K3Pt3Si2Bi [P-62m]
functional: DFT (PBEsol)
net magnetization: 0.00 μ_B/atom

Mn5As4 [Cmc2_1]
functional: DFT (r2SCAN)
max. atomic moment: 4.00 μB
magnetisation μ_0M: 0.28 T
abs((N_↑ − N_↓)/(N_↑ + N_↓)) at E_F: 6 %
energy advantage of parallel spin alignment over the best alternative arrangement: -107 meV per magnetic atom

BiIn2O2F5 [Pnma]
functional: r2SCAN+rVV10
shear modulus of elasticity: 39 GPa
elastic modulus (E): 106 GPa

Li2HgAl2S5 [C2]
functional: DFT (r2SCAN)
E_form: -1.20 eV atom⁻¹

Ba12Sr4Ca7BeMo8O48 [Cm], (101) surface
functional: DFT (r2SCAN)
remark: may be polar
surface energy σ: 1.04 J m⁻²

CsPrMgTe3 [Cmcm]
functional: r2SCAN+rVV10
E_form: -1.47 eV atom⁻¹

Ba8Bi3AsSe2 [P2_1/m], neutral Se vacancy (V_{Se})
functional: DFT (r2SCAN)
total magnetic moment difference (cell with one vacancy minus perfect cell): 0.00 μB

CaY2Th4Se12 [P-31m]
functional: r2SCAN+rVV10
shear modulus of elasticity: 16 GPa
elastic modulus (E): 40 GPa

scheelite-type yttrium vanadate
functional: DFT (PBEsol)
atomic volume: 11.6 Å^3/atom
measured: YVO4 (I41/amd): volume = 13.28 Å³/atom (diffraction)

TiNbTc(10-11) slab [P3m1]
functional: DFT (r2SCAN)
surface energy σ: 2.70 J m⁻²

CaSn(SO4)3 [R3]
functional: r2SCANh
atomic volume: 14.6 Å^3/atom

marcasite-type nickel diselenide [Pnnm]
functional: DFT (r2SCAN)
E_form: -0.32 eV atom⁻¹
measured: NiSe2 (Pa-3): formation enthalpy = -108.9 kJ/mol, or -0.3762 eV/atom (298 K, quoted from Gmelin's Handbook of Inorganic Chemistry)

La8Ni3CoO16 [C2/m]
functional: r2SCAN+U
K_0: 135 GPa

Nd4Si2O7Se3 [I41/amd]
functional: DFT (r2SCAN)
atomic volume: 16.6 Å^3/atom

Bi3Sb [R-3m]
functional: r2SCAN+D4
E_form: 0.00 eV atom⁻¹

GeIrO4 [Cmmm]
functional: hybrid DFT (HSE06)
remark: the magnetic order is undecided
net magnetization: 0.00 μ_B/atom